WMoN2 in Cc, (001) in-plane biaxial strain of -3%, no out-of-plane cell relaxation / r2SCAN / N(E) within ~0.4 eV of EF: 0.349 states/eV per atom / mean in-plane normal stress in the tension-positive convention: -25.65 GPa
CGe2Si5 in R3m / PBE / N(E) within ~0.2 eV of EF: 0.081 states/eV per atom
InGaN2 in P-4m2, uniaxially strained by +1% along [100] / GFN1-xTB (tight binding) / elastic strain energy: 0.502 meV/atom / uniaxial stress (+ tensile, − compressive): 1.079 GPa
Hf3MoN2 in Amm2, uniaxially strained by +2.4% along [001] / PBE / V/N: 14.8 Å³ per atom
Ti2IrCu in P2_1/m, at the lattice parameters of Ti2CoCu / rev-vdW-DF2 / N(E) within ~0.2 eV of EF: 0.788 states/eV per atom
B2NP in R3m / PBEsol0 / theoretical bandgap energy: 1.76 eV
K3RbSeS4 in R3m / vdW-DF-cx / theoretical Eg^dir: 1.362 eV
Mn4Hf2Si3Ge in Pma2 / PBE / magnetic moment: 0.40 μB/atom
GaAl2As3 in P3m1 / GW (G0W0@PBE) / theoretical bandgap energy: 1.90 eV
MgZnSe2 in R3m / PBEsol (remark: without LO-TO splitting) / highest-frequency Γ mode without LO–TO splitting: 294 cm⁻¹
Pd4Ni3 in R-3m, biaxial ε∥ = +3%, (0001) plane / PBE / N(E) within ~0.2 eV of EF: 1.517 states/eV per atom / spin polarization around the Fermi energy: -70.36 % / largest on-site spin moment: 0.910 Bohr magnetons
CdZnO2 in P3m1 / SevenNet-0 (machine-learned potential) / θD from the mean sound velocity: 283.8 K
GeBiSbTe4, freestanding sheet, uniaxial Δa/a0 = +0.75%, with a the shortest lattice vector / PET-MAD-S 1.6 (machine-learned potential) / elastic strain energy: 0.281 meV/atom / uniaxial membrane stress (negative in compression): 0.523 N/m
Na2MgV2O7 in P-42_1m / PBE+U / largest on-site spin moment: 0.000 Bohr magnetons
SrCa3Zn2N4 in Amm2, biaxial ε∥ = -0.75%, (001) plane / LAK / theoretical Eg^dir: 1.258 eV
In2GaAlO6 in Cm / LAK (remark: doubtful) / harmonic average of the effective mass of holes over crystal directions: 2.101 m_e
NbCr3C4 in C2/m, antiferromagnetic order between adjacent (010) planes / PBE / N(E) within ~0.4 eV of EF: 0.751 states/eV per atom / largest on-site spin moment: 1.585 Bohr magnetons / total energy with respect to the ferromagnetically initialized calculation: 17.08 meV per Cr atom
InB2N2Sb in P3m1, at 1.5 GPa / PBEsol+D3(BJ) / theoretical bandgap energy: 0.00 eV
HfZr2TiO8 in P-42m, +0.75% biaxial strain in the (001) plane / PBE / V/N: 11.1 Å³ per atom
Ta5N6 in P6_3/mcm, uniaxially strained by +1.6% along [11-20] / PBE (remark: doubtful) / N(E) within ~0.4 eV of EF: 0.282 states/eV per atom
Cs2RbAsBr6 in Fm-3m / r2SCAN / electron effective mass m*: 0.52 m_e
tin diselenide (SnSe2), freestanding sheet / HSE06@PBE / electron affinity: 5.11 eV
h-BN-type magnesium oxide / PBE+D3(BJ) / softest optical mode frequency at q = 0 (negative if unstable): 285.8 cm⁻¹ / mean clamped-ion dielectric constant: 2.997 / orientationally averaged refractive index in the long-wavelength limit: 1.731 / birefringence (ne − no): 0.009; vs lab value: MgO (Fm-3m): refractive index 1.7 (infrared material); MgO (NaCl type, Fm-3m): electronic permittivity 2.95 (infrared reflectivity oscillator fit)
MnTc2VO8 in Cmcm / r2SCAN / magnetic moment: 0.66 μB/atom
Pt4GeSi in Pmn2_1 / PBEsol / crystal density: 16.38 g cm⁻³ / average nearest-neighbor distance ⟨dNN⟩: 2.404 Å / cell length a: 3.537 Å / b-axis length: 6.575 Å / cell length c: 7.679 Å / average Pt-site bond length (13 nearest neighbors): 2.878 Å
In3AlO6 in Cm / MACE-MPA-0 (machine-learned potential) (remark: without LO-TO splitting) / highest-frequency Γ mode without LO–TO splitting: 671 cm⁻¹
HfTiN in Cmmm, biaxial ε∥ = -3%, (010) plane / PBE / N(E) within ~0.2 eV of EF: 0.483 states/eV per atom / elastic strain energy: 35.45 meV/atom / mean in-plane normal stress in the tension-positive convention: -13.96 GPa
tetragonal lead titanate, uniaxially strained by -1% along [001] / PBEsol / elastic strain energy: 0.213 meV/atom / uniaxial stress (+ tensile, − compressive): -0.242 GPa
Sn2GePb5 in Pmm2, biaxial ε∥ = +2%, (001) plane / PBEsol / N(E) within ~0.2 eV of EF: 0.221 states/eV per atom / elastic strain energy: 3.213 meV/atom / mean in-plane normal stress in the tension-positive convention: 0.698 GPa
zirconium nitride (ZrN) in F-43m / LDA / V/N: 14.7 Å³ per atom; vs lab value: ZrN (Fm-3m): volume 11.99 Å³/atom (diffraction)
BiSb3STe2Se3 in Cm / PBE+D3(BJ) / E_f: -0.19 eV/atom
DyMn4Cu5Pb2 in P4/mbm / PBE / E_f: 0.14 eV/atom